* zinc-blende MgTe: PET-OMat-S+D3(BJ) (machine-learned potential) volume 33.1 Å³/atom; vs observed: MgTe (P63mc): volume = 32.42 Å³/atom (diffraction)